CoPt, (11$\bar{2}$0)-oriented film, parent-cubic {110} orientation, thickness of about 8 Å, with replacement of the outermost cobalt by iron / DFT-LDA / mean distance to the nearest neighbour: 2.510 Å / height between the outermost atoms: 6.569 Å / distance from a replaced site to the nearest atom of the rest of the film: 2.434 Å
CoNiCu(11$\bar{2}$0) (space group P3m1), 3.7 Å slab / RPBE / density of states within about 0.2 eV of the Fermi level: 1.234 states/eV per atom / spin polarisation near the Fermi level: -73.22 % / largest spin moment on one atom: 1.935 μB
InZrCN(110) (space group P4/mmm), 7.0 Å slab / GGA-PBE / density of states within about 0.2 eV of the Fermi level: 0.294 states/eV per atom
ordered Sn$_{0.5}$Si$_{0.5}$O$_{2}$(100) (space group P$\bar{4}$2$_{1}$m), 6.7 Å slab / DFT-LDA / ionization energy: 7.99 eV
ordered Co$_{2}$Hf$_{0.5}$Zr$_{0.5}$Si$_{2}$ (space group Cmmm) / r²SCAN (remark: doubtful: it includes the strain energy of another functional's geometry) / energy of mixing from Co2HfSi2 and Co2ZrSi2 in the I4/mmm structure: 0.440 meV/atom
ordered PtGe$_{0.5}$Si$_{0.5}$(100) (space group Pmn2$_{1}$), 3.6 Å slab / revPBE (remark: doubtful: it includes the strain energy of another functional's geometry) / surface energy: 0.73 J/m2
wurtzite InP (space group P63mc), Pb substituting for In, 1 in 18 / HSEsol / theoretical widest gap near the Fermi level: 0.315 eV / theoretical gap between filled and empty levels: 0.000 eV / net spin moment of the cell: 1 μB / largest spin moment on one atom: 0.093 μB; vs measured: InP (P63mc): band gap 1.42 eV (nanostructure, 300 K, photoluminescence)
TiMoS2Te2 (space group P-6m2), Br substituting for S, 1 in 8 / DFT-LDA (remark: doubtful) / density of states within about 0.4 eV of the Fermi level: 0.722 states/eV per atom
hexagonal ScMnO$_{3}$, $\mathrm{Y_{Sc}}$ (site 1 of 2), 1 in every 6 substituted / GGA-PBEsol / lattice constant a: 5.839 Å / lattice constant c: 11.23 Å / mean distance from the doped site to its 7 nearest neighbours: 2.273 Å / change in volume per atom: 2.081 %
MnFeC2O6 (space group R-3) / LDA+U (remark: not the ground state) / theoretical widest gap near the Fermi level: 1.522 eV / theoretical gap between filled and empty levels: 0.000 eV
BiGeSbTe4, substitutional arsenic on the tellurium site (next to 3 Bi and 3 Sb) in a sheet, As doping level: 25% / GGA-PBEsol (remark: doubtful) / net spin moment of the cell: 0.000 μB / largest spin moment on one atom: 0.000 μB
ScCu$_{2}$InO$_{4}$ (space group C2/m) / GGA-PBEsol (remark: doubtful) / hole mass (harmonic mean over directions): 3.259 m_e
ordered MoSe$_{1.5}$Te$_{0.5}$ (space group P3m1), $\mathrm{V_{Te}}^{×}$, 24 atoms/cell / HSE / theoretical widest gap near the Fermi level: 0.805 eV / theoretical gap between filled and empty levels: 0.805 eV; vs measured: MoSe1.5Te0.5 (alloy, P63/mmc): optical gap 1.42 eV (1 layer, photoluminescence peak)
BiVP$_{2}$Br$_{2}$ (space group Pm) / DFT-LDA (remark: doubtful) / density of states within about 0.2 eV of the Fermi level: 0.354 states/eV per atom
SnO (space group Pnma), 2D sheet, 1 layer thick / rVV10 / cleavage energy: 0.38 J/m2
hcp Cu (space group P63/mmc), (0001) surface, 10.5 Å film / r²SCAN (remark: doubtful) / density of states within about 0.2 eV of the Fermi level: 0.342 states/eV per atom
Mg$_{2}$PtSi (space group P6$_{3}$/mmc) / GGA-PBEsol / lattice constant a: 4.272 Å / lattice constant c: 8.474 Å / density: 6.739 g/cm³ / mean distance to the nearest neighbour: 2.640 Å / shortest distance between two atoms: 2.466 Å; vs measured: a = 4.254, c = 8.542 Å (ordered Na3As type)
monoclinic WP$_{2}$(100), 14.9 Å slab / optB88-vdW (remark: doubtful: it includes the strain energy of another functional's geometry) / surface energy: 1.71 J/m2
Ta$_{3}$MoS$_{6}$ (space group R3), $\mathrm{W_{Ta}}$ (site 1 of 3), with 16.7% tungsten / GGA-PBEsol / density of states within about 0.4 eV of the Fermi level: 0.520 states/eV per atom
ordered AlSe$_{0.625}$S$_{0.375}$ (space group Pm), $\mathrm{Cd_{Al}}$ (site 7 of 8), 1 in every 16 substituted / r²SCAN+rVV10 (remark: doubtful: it includes the strain energy of another functional's geometry) / substitution energy: 1.71 eV
In2GaP3 (space group I-4m2), (100) surface, 6.1 Å film / DFT-LDA / ionization energy: 5.36 eV
CrFeTe$_{2}$(10$\bar{1}$0) (space group P$\bar{3}$m1), 10.4 Å slab / GGA-PBE / net moment: 1.15 μB/atom
ordered ScIn$_{0.5}$Ga$_{0.5}$O$_{3}$ (space group R3) / GGA-PBEsol / lattice constant a: 5.301 Å / lattice constant c: 14.00 Å
ordered Ta$_{0.5}$Nb$_{0.5}$W (space group P2/m) / DFT-LDA / density of states within about 0.4 eV of the Fermi level: 0.704 states/eV per atom